{"compound": "BaMg2P2", "space_group": "P-3m1", "system": "on the lattice of BaCd2P2", "method": "DFT (PBEsol)", "calculated band gap [eV]": 1.09}
{"compound": "MoPBr", "space_group": "P-6m2", "method": "DFT-LDA", "lowest optical phonon at the zone centre (negative if imaginary) [cm⁻¹]": 37.16}
{"compound": "HgSO4", "space_group": "Pmn21", "system": "on the lattice of CdSO4", "method": "DFT (PBEsol)", "mean distance to the nearest neighbour [Å]": 1.608, "mean distance from the Hg site to its 6 nearest neighbours [Å]": 2.408}
{"compound": "PbCdLa₂", "space_group": "Amm2, orthorhombic", "method": "PET-OMAD-S (machine-learned potential)", "bulk modulus [GPa]": 45}
{"compound": "Ge3N2P2", "space_group": "Pm", "system": "+2% biaxial strain in the (001) plane", "method": "DFT (PBE)", "volume [Å³ per atom]": 16.8}
{"compound": "TiNbS₄", "space_group": "P-6m2, hexagonal", "method": "DFT-LDA", "density of states within about 0.2 eV of the Fermi level [states/eV per atom]": 0.564}
{"compound": "α-elemental tin", "space_group": "Fd-3m, cubic", "system": "+1.5% biaxial strain in the (001) plane, other dimensions held", "experimental value": "unstrained Sn (Fd-3m): band gap 0 eV (at an unstated temperature)", "method": "DFT (PBEsol)", "calculated band gap [eV]": 0.00}
{"compound": "elemental phosphorus", "system": "2D form", "method": "PET-OMAD-S (machine-learned potential)", "mean in-plane Young's modulus of the sheet [N/m]": 54.10}
{"compound": "CsKSnN2", "space_group": "P-4m2", "method": "PET-OMat-S (machine-learned potential)", "remark": "without LO-TO splitting", "top optical phonon [cm⁻¹]": 442}
{"compound": "Al₃PAs₂", "space_group": "I-4m2, tetragonal", "method": "GFN1-xTB (tight binding)", "volume [Å³ per atom]": 21.5}
{"compound": "hafnium dioxide", "space_group": "Pca2₁, orthorhombic", "system": "+1.6% uniaxial strain along [010]", "method": "DFT (PBE)", "hole mass (harmonic mean over directions) [m_e]": 1.841}
{"compound": "MnRuSr₄O₈", "space_group": "Cmmm, orthorhombic", "method": "DFT (r2SCAN)", "largest spin moment on one atom [μB]": 3.640}